Formula; Symmetry; Case; Functional; Remark; Result; experiment
CdB2O4; Cccm, No. 66; -0.8% uniaxial strain along [100]; r2SCAN meta-GGA; -; calculated direct gap E_g,dir 3.733 eV; -
MgHgZnSe3; P3m1; -; HSE06 hybrid DFT; -; calculated direct gap E_g,dir 1.198 eV; -
LaGaO3; P6_3/mmc, No. 194; -; GAM; -; calculated direct gap E_g,dir 2.817 eV; LaGaO3 (Pnma): band gap = 4.4 eV
BaC2; C2/m, No. 12; on the lattice of CaC2; HSE06 hybrid DFT; doubtful: a control may not isolate what it is meant to, or may not be quite as described; calculated direct gap E_g,dir 2.357 eV; -
ordered Sn0.25Ge0.5Si0.25O2; Immm, No. 71; -; HSE06 hybrid DFT; -; calculated direct gap E_g,dir 4.012 eV; -
PbZnO2; Pnma, No. 62; at 8 GPa; DD-r2SCANH; -; calculated direct gap E_g,dir 3.220 eV; -
FeAs2; Pnnm; -; r2SCAN meta-GGA; -; calculated direct gap E_g,dir 0.693 eV; -
CsAgBr2; P4/nmm, No. 129; -; HSE06 hybrid DFT; -; calculated direct gap E_g,dir 3.559 eV; -
IrPTe; P2_13, No. 198; on the lattice of IrAsTe; DFT (PBEsol); -; calculated direct gap E_g,dir 1.439 eV; -
TlBiTe2; R3m, No. 160; -; DFT-LDA; -; calculated direct gap E_g,dir 0.212 eV; -
InAuI2; C2/m, No. 12; -; LMBJ; -; calculated direct gap E_g,dir 1.422 eV; -
MgTiIrGa; F-43m, No. 216; +2% uniaxial strain along [111], other dimensions held; mTASK; -; calculated direct gap E_g,dir 1.604 eV; -
LiZnP; F-43m; -1% biaxial strain in the (111) plane; PBEsol+D3; -; calculated direct gap E_g,dir 1.890 eV; -
epsilon-In2S3; -; +1.5% shear strain between [0001] and [1-100]; evGW0@r2SCAN; -; calculated direct gap E_g,dir 1.720 eV; unstrained In2S3 (β, I41/amd): smallest direct gap = 2.0 eV (300 K, optical)
Rb2MgI4; I4/mmm; -; ωB97X; -; calculated direct gap E_g,dir 8.325 eV; -
BeGaAlTe4; I-4, No. 82; -0.8% biaxial strain in the (001) plane; GW (G₀W₀@PBEsol); -; calculated direct gap E_g,dir 2.426 eV; -
ordered Zn0.5Cd0.25Hg0.25S0.75Se0.25; Pm, No. 6; -; HSE06 hybrid DFT; -; calculated direct gap E_g,dir 1.532 eV; -
BaSr2Bi2; P-3m1, No. 164; on the lattice of BaSr2Sb2; GLLB-SC; -; calculated direct gap E_g,dir 2.173 eV; -
CaAl4As4Se; R3m, No. 160; -; DFT (PBEsol); -; calculated direct gap E_g,dir 1.118 eV; -
monoclinic HfO2; -; -; HSE06 hybrid DFT; -; calculated direct gap E_g,dir 5.696 eV; smallest direct gap = 5.61 eV (monoclinic, powder, 300 K, diffuse reflectance)
BeCdSi2As4; I-4; -0.75% uniaxial strain along [001]; r2SCAN meta-GGA; -; calculated direct gap E_g,dir 1.533 eV; -
RbLi2F3; Immm; on the lattice of KLi2F3; HSE06 hybrid DFT; -; calculated direct gap E_g,dir 9.897 eV; -
TiSiC2; P-4m2; +2% uniaxial strain along [001]; evGW0@r2SCAN; -; calculated direct gap E_g,dir 0.889 eV; -
TiPt3S3Se5; Pm; -; HSE06+D3(BJ); -; calculated direct gap E_g,dir 0.606 eV; -
ramsdellite TiO2; Pnma; +2.4% biaxial strain in the (100) plane, other dimensions held; HSE06 hybrid DFT; -; "calculated direct gap E_g,dir 4.164 eV; E_strained − E_unstrained 11.61 meV per atom; mean biaxial stress (tension positive) 6.496 GPa"; unstrained TiO2 (anatase, I41/amd): smallest direct gap = 3.98 eV (experiment quoted from earlier work)
B2AsSb; R3m; -; r2SCANh; -; calculated direct gap E_g,dir 2.095 eV; -
LaHTe2; P2_1/m, No. 11; -; HSE12s; -; calculated direct gap E_g,dir 1.918 eV; -
skutterudite IrSb3; -; -1.6% biaxial strain in the (111) plane; optB88-vdW; doubtful: the gap is so narrow that the bands may be crossed or inverted; calculated direct gap E_g,dir 0.074 eV; -
ScAlCO; R-3m, No. 166; -; HSE06 hybrid DFT; -; calculated direct gap E_g,dir 2.416 eV; -
AuAlSe2; P-4m2; -; HSEsol+SOC; -; calculated direct gap E_g,dir 0.574 eV; -
MgAgBr3; R-3, No. 148; on the lattice of MgAgCl3; HSE06 hybrid DFT; -; calculated direct gap E_g,dir 4.093 eV; -
LiLa2NbO6; P21/c; -; r2SCAN meta-GGA; -; calculated direct gap E_g,dir 4.036 eV; -